With r2SCAN+rVV10, we obtain for CdCo3S4 in P3m1 a max. atomic moment of 2.27 μ_B, a magnetic polarization J of 0.00 T and an energy of the lowest non-ferromagnetic order relative to the ferromagnetic state of -140 meV per magnetic atom.

Calculations on Co3Pd2Cu4H5 in I4/mmm with r2SCAN yield a net magnetic moment μ of 0.00 μ_B/atom.

Calculations on Ti5Cr4 in P-3m1 with r2SCAN yield a heat of formation of 0.08 eV atom⁻¹.

Calculations on stannite Cu2CdSnSe4 in I-42m with r2SCAN yield a volume of 24.5 A^3/atom. Experiment gives it a volume of 24.26 Å³/atom (diffraction).

With r2SCAN, we obtain for CaMn2Co5 in R-3m a heat of formation of 0.04 eV atom⁻¹.

Calculations on Sr2RhO5(100) in P2_12_12_1 with r2SCAN yield a specific surface energy of 0.86 J/m².

Calculations on NaAgF2(11-21) in P6_3/mmc with r2SCAN yield a specific surface energy of 0.56 J/m².

Calculations on TiTaN3 in Pcca with r2SCAN yield a net magnetic moment μ of 0.00 μ_B/atom.

With r2SCAN, we obtain for ThMn2GaSi in I4mm a bulk modulus B of 98 GPa.

Calculations on SnMoSe5 in Pca2_1 with r2SCAN+rVV10 yield a crystallographic density Dx of 5.86 g cm⁻³, a formation energy with respect to competing phases of 78 meV atom⁻¹ and an atomization energy per atom of 3.72 eV atom⁻¹.

With the RPA on the spins' coupling (on r2SCAN+U's orbitals), we obtain for Mg5V3O8 in Amm2 an E_AFM − EFM (RPA) of -198 meV per magnetic atom.

With r2SCAN+U, we obtain for RuV2O5 in P-1 a crystallographic density Dx of 5.81 g cm⁻³ and a formation energy with respect to competing phases of 18 meV atom⁻¹.

Calculations on TiMn2 in Fd-3m (spin polarisation off) with r2SCAN yield a volume of 12.4 A^3/atom. When TiMn2 (P63/mmc) is measured, the volume is 13.27 Å³/atom (diffraction).

Calculations on chalcopyrite BeCN2(110) in I-42d with r2SCAN yield a specific surface energy of 1.82 J/m².

Calculations on Mn3IrB(310) in Pm-3m with r2SCAN (remark: perhaps lowered by a distortion) yield a specific surface energy of 1.07 J/m².

Calculations on AlVO3 in C2/c with r2SCAN+U yield a heat of formation of -2.94 eV atom⁻¹.